monoclinic IrCo2NiSi4 [Pm, no. 6] by DFT-r2SCAN -> calculated band gap 0.00 eV
CaCuAlSb2 [P3m1], +1.5% biaxial strain in the (0001) plane, other dimensions held by DFT-PBEsol -> DOS near E_F (about ±0.2 eV) 0.101 states/eV per atom, strain energy per atom 4.793 meV per atom, average in-plane normal stress (+ tensile, − compressive) 2.162 GPa
tetragonal PbTiO2S [P4mm, no. 99] by DFT-PBEsol -> unit-cell parameter a 3.800 Å, cell parameter along the c axis 5.683 Å, D_calc 6.458 g/cm³, nearest-neighbor distance averaged over all atoms 2.134 Å
monoclinic Al8C3Si3 [Cm, no. 8], -1% biaxial strain in the (001) plane by PET-OMat-S (machine-learned potential) -> strain energy per atom 1.831 meV per atom, average in-plane normal stress (+ tensile, − compressive) -1.869 GPa
tetragonal ordered Sc0.5Al0.5BN2 [P-42m, no. 111] by DFT-PBEsol -> hole conductivity effective mass (directional harmonic mean) 1.502 m_0
rhombohedral Si5C3Ge2 [R3m, no. 160], +3.38% shear strain between [0001] and [1-100] by GFN1-xTB (tight binding) -> DOS near E_F (about ±0.2 eV) 0.188 states/eV per atom
Al6Se5S, sheet by HSEsol -> E_vac − E_CBM 3.79 eV
GeSi11 [Cm] by DFT-PBE -> hole conductivity effective mass (directional harmonic mean) 0.208 m_0
rhombohedral Hf7CN6 [R-3m, no. 166] by DFT-r2SCAN -> DOS near E_F (about ±0.4 eV) 0.275 states/eV per atom
hexagonal AgCu2Sn [P-6m2, no. 187], -0.8% biaxial strain in the (0001) plane by rSCAN -> DOS near E_F (about ±0.2 eV) 0.398 states/eV per atom, average v_F 10.03 10⁵ m/s
orthorhombic Ag2CuSn [Pmn21, no. 31], -3.6% biaxial strain in the (001) plane by DFT-PBEsol -> volume per atom 16.5 Å3/atom
tetragonal ordered Mg0.5Zn0.5Li3 [P4/mmm, no. 123] by PET-OMAD-S (machine-learned potential) -> elastic stiffness constant C44 17.67 GPa, VRH Poisson's ratio 0.327, polycrystalline longitudinal sound velocity 4.550 km/s, speed of sound (shear waves, polycrystal) 2.306 km/s, Θ_D (elastic) 294.6 K
cubic Ni2MnHg [Fm-3m, no. 225], on the lattice of Ni2MnIn by PET-OMat-S (machine-learned potential) (remark: without LO-TO splitting) -> ω_max(Γ) 213 cm-1
W2VS4Se2, ultrathin sheet by DFT-PBEsol -> nearest-neighbor distance averaged over all atoms 2.392 Å, vertical distance between the top and bottom atoms 3.267 Å, unit-cell parameter a 3.192 Å, lattice constant b 16.62 Å, mean distance d_avg of the 6 nearest atoms from the W site 2.436 Å
rhombohedral Ti3NbCo8 [R3m, no. 160], +1.5% biaxial strain in the (11-20) plane by DFT-PBEsol -> unit-cell parameter a 4.697 Å, cell parameter along the c axis 23.16 Å, D_calc 8.074 g/cm³, longest Nb bond length in the first coordination shell 2.922 Å, strain perpendicular to the (11-20) plane -1.038 %
rhombohedral ordered Mg0.5Cd0.5S [R3m, no. 160] by MACE-MPA-0 (machine-learned potential) -> volume per atom 24.7 Å3/atom
tetragonal ordered AlP0.5As0.5 [P-4m2, no. 115], +1.8% shear strain between [100] and [001] by PET-MAD-S 1.6 (machine-learned potential) -> strain energy per atom 1.338 meV per atom, tangential stress 1.061 GPa
monoclinic ordered Hf0.25Ti0.75C [C2/m, no. 12] by GFN1-xTB (tight binding) -> G_VRH 130.2 GPa, Young's modulus E in the Hill approximation 327.9 GPa, VRH Poisson's ratio 0.259, polycrystalline longitudinal sound velocity 7.355 km/s, speed of sound (shear waves, polycrystal) 4.193 km/s, Θ_D (elastic) 636.1 K
10H-ZnS [P63mc], -3% uniaxial strain along [1-100], other dimensions held by PET-MAD-S 1.6 (machine-learned potential) -> strain energy per atom 7.041 meV per atom, axial stress under uniaxial loading (tensile positive) -3.895 GPa
rock-salt europium(II) sulfide [Fm-3m, no. 225], -0.8% uniaxial strain along [111] by DFT-PBEsol -> average v_F 1.497 10⁵ m/s, max. atomic spin moment m_s 6.746 Bohr magnetons
tetragonal Be3MgO4 [I-42m, no. 121], -0.5% biaxial strain in the (100) plane by MACE-MPA-0 (machine-learned potential) -> strain energy per atom 0.316 meV per atom, average in-plane normal stress (+ tensile, − compressive) -1.251 GPa
tetragonal Li2InSb [P4/mmm, no. 123] by SCAN -> DOS near E_F (about ±0.2 eV) 0.275 states/eV per atom, average v_F 11.05 10⁵ m/s
NbWS4 [P-6m2], +0.5% biaxial strain in the (0001) plane by GFN1-xTB (tight binding) -> volume per atom 16.9 Å3/atom
W2NbGe2Si4 [C2/m] by DFT (LDA) -> DOS near E_F (about ±0.2 eV) 0.289 states/eV per atom
CrNi2B3 [Amm2] by DFT-PBEsol -> unit-cell parameter a 8.794 Å, lattice constant b 2.951 Å, cell parameter along the c axis 7.391 Å, D_calc 6.988 g/cm³, nearest-neighbor distance averaged over all atoms 1.954 Å
orthorhombic Mn2InB2 [Cmmm, no. 65], +1.8% shear strain between [001] and [100] by DFT-PBEsol -> nearest-neighbor distance averaged over all atoms 2.055 Å, d_min(In–first shell) 2.618 Å, longest In bond length in the first coordination shell 2.866 Å
t-zirconium dioxide, +1% biaxial strain in the (001) plane by DFT-PBE -> volume per atom 11.7 Å3/atom [expt.: unstrained ZrO2 (P42/nmc): volume 11.13 Å³/atom (diffraction)]
RbAgO [P4/nmm] by SevenNet-l3i5+D3(BJ) (machine-learned potential) (remark: doubtful: it relaxed to a cell whose proportions differ from the given one's by over 8%) -> formation energy per atom -0.29 eV per atom
orthorhombic Ta3VO10 [Amm2, no. 38], +3% shear strain between [001] and [100] by DFT-PBEsol (remark: doubtful) -> hole conductivity effective mass (directional harmonic mean) 7.940 m_0
ScBiAl2O6 [R3], +0.8% uniaxial strain along [0001] by DFT-PBE -> average transverse strain -0.117 %
orthorhombic InGaAlSb3 [Imm2, no. 44], -1% uniaxial strain along [001] by DFT-PBEsol -> longest Ga bond length in the first coordination shell 2.672 Å, average transverse strain 0.341 %
trigonal TlInN2 [P3m1, no. 156], +2% biaxial strain in the (10-10) plane, other dimensions held by DFT-PBEsol -> calculated band gap 0.00 eV